When trigonal Cu1 Mg1 O6 Zn4 (No. 156) is calculated with MACE-MPA-0 (machine-learned potential), the volume is 12.3 Å³/atom.
When triclinic Al1 As2 Ga1 (No. 1) is calculated with GFN1-xTB (tight binding), the volume is 22.8 Å³/atom.
When fluorite-type TbO$_{2}$ is calculated with PET-OMat-S (machine-learned potential), the volume is 13.6 Å³/atom. Measurements on it find a volume of 11.81 Å³/atom (diffraction).
When wurtzite LiF (-2% isotropic strain within the (0001) plane) is calculated with PBEsol, the volume is 9.8 Å³/atom. When unstrained LiF (Fm-3m) is measured, the volume is 8.17 Å³/atom (diffraction).